Computed values

Q: What does DFT (LDA) give for yttrium gallium nitride (Y2Ga5N7) (space group R-3m)?
A: The hole effective mass (harmonic mean over directions) is 0.697 m₀.

Q: What does r²SCAN+rVV10 give for GeSe2 (space group P42/nmc) (remark: doubtful: it includes the strain energy of another functional's geometry)?
A: The E_form is -0.26 eV per atom.
Measurements on GeSe2 (phase not stated) find a formation enthalpy of -93.2 kJ/mol (298.15 K).

Q: What does DFT (PBEsol) give for LuCuNI (space group P3m1)?
A: The a-axis lattice constant is 3.717 Å, the unit cell dimension c is 6.466 Å, the calculated density is 8.146 g/cm^3 and the average nearest-neighbor distance is 2.157 Å.

Task: estimate the DFT (PBEsol) result for the Ta-Mo compound TaMo3 (space group P4/mmm) (same cell size and shape as WMo3).
Answer: density of states N(E) averaged over approximately E_F ± 0.2 eV 0.481 states/eV per atom, ħω_p (directional average) 8.047 eV, ab-plane unscreened plasma frequency 8.041 eV, (ρλ)_avg over directions 6.949 10⁻¹⁶ Ω m², ρ_0λ within the basal plane 6.942 10⁻¹⁶ Ω m² and ρλ product along [001] 6.961 10⁻¹⁶ Ω m²

Task: estimate the DFT (PBE) result for trigonal Y2O2S ((11-20) in-plane biaxial strain of +1%).
Answer: strain component in the direction normal to (11-20) -0.778 %

Task: estimate the DFT (PBEsol) result for Ti2NbVN4 (space group Pmmm) (-2% biaxial strain in the (001) plane).
Answer: average volume per atom 9.2 Å³ per atom

Task: estimate the HSE06@PBE result for m-LaNbO4 ((010) in-plane biaxial strain of +1%).
Answer: calculated smallest direct gap 5.788 eV
Experimentally, unstrained LaNbO4 (monoclinic fergusonite, C2/c) has a band gap of 4.35 eV (powder, UV-vis diffuse reflectance).

Task: estimate the DFT (PBE) result for calcite-type NiCO3 (+1% (0001) biaxial strain, out-of-plane dimension fixed).
Answer: calculated E_gap 1.63 eV

Q: What does DFT (PBE) give for spinel CdCr2S4 (space group Fd-3m)?
A: The calculated density is 4.188 g/cm^3, the average nearest-neighbor distance is 2.436 Å, the a-axis lattice constant is 10.30 Å and the average nearest-neighbor distance at the 4-coordinate Cd site is 2.514 Å.
In experiments on CdCr2S4 (Fd-3m), the density is 4.23 g/cm³ (spinel, experimental density) and a = 10.21 Å (spinel).

Task: estimate the rev-vdW-DF2 result for GeBi4Te7 (space group P-3m1).
Answer: a-axis lattice constant 4.389 Å, unit cell dimension c 23.98 Å, calculated density 7.476 g/cm^3, average nearest-neighbor distance 3.083 Å, minimum first-shell coordination distance d_min of Te 3.024 Å and longest Te–neighbour distance in the first coordination sphere 3.277 Å
Experiment gives it a = 4.36, c = 23.92 Å (powder XRD) and a density of 7.61 g/cm³ (hexagonal).

Q: What does DFT (PBE) give for zinc-blende CdSe (space group F-43m)?
A: The G_VRH is 14.84 GPa, the Young's modulus E in the Hill approximation is 40.14 GPa, the elastic stiffness constant C11 is 56.94 GPa, the elastic stiffness constant C12 is 39.74 GPa and the elastic stiffness constant C44 is 21.37 GPa.
Measurements on CdSe (F-43m) find a Young's modulus of 53 GPa (film, on GaSb (211)B substrate, nanoindentation). Measurements on CdSe (P63mc) find a shear modulus of 15.3 GPa.

Q: What does SCAN give for Zr6CN5 (space group P2/m) (+3.6% uniaxial strain along [100])?
A: The calculated E_gap is 0.00 eV.